* Cu2AgAl3 (space group P4/mmm): HSE06 (remark: doubtful: it includes the strain energy of another functional's geometry) energy of formation -0.1 eV/atom
* anatase-type ZrO2 (space group I41/amd): PBEsol calculated band gap 3.9 eV; vs measured: ZrO2 (phase not stated): band gap = 5.68 eV
* rhombohedral Sn9Si (space group R3m, no. 160), +1% (0001) biaxial strain: PBEsol (remark: without LO-TO splitting) top optical phonon 312 cm-1
* tetragonal SrLa2YRu (space group P4/mmm, no. 123): MACE-MPA-0 (machine-learned potential) (remark: without LO-TO splitting) top optical phonon 142 cm-1
* spinel zinc gallate: PBEsol static permittivity 11; vs measured: static permittivity = 11.3 (single crystal, capacitance)
* trigonal Hf2Zr2P (space group P-3m1, no. 164): HSE06 energy of formation -0.5 eV/atom
* hexagonal LaCu2Ga3 (space group P6/mmm, no. 191): r2SCAN volume 17 Å³/atom
* tetragonal VNi2Si3 (space group P-4m2, no. 115): r²SCAN+rVV10 energy of formation -0.4 eV/atom
* In2Al2P3As (space group P-4m2): r2SCAN lowest optical phonon at the zone centre (negative if imaginary) 53.98 cm⁻¹
* orthorhombic SrAg2InGe (space group Imm2, no. 44): PBEsol density of states within about 0.2 eV of the Fermi level 0.415 states/eV per atom, shear modulus (Hill average) 25.41 GPa, Young's modulus (Hill average) 67.30 GPa, Poisson's ratio (Hill average) 0.324, longitudinal speed of sound in a polycrystal 3.679 km/s, transverse speed of sound in a polycrystal 1.877 km/s
* monoclinic Nb2Ti2CN3 (space group Pm, no. 6), in the Nb2W2CN3 lattice: optB88-vdW density of states within about 0.2 eV of the Fermi level 0.654 states/eV per atom, spin polarisation near the Fermi level 8.73 %, largest spin moment on one atom 0.286 μB
* orthorhombic Mn2AlIn3 (space group Fmmm, no. 69): HSE06 bulk modulus 46 GPa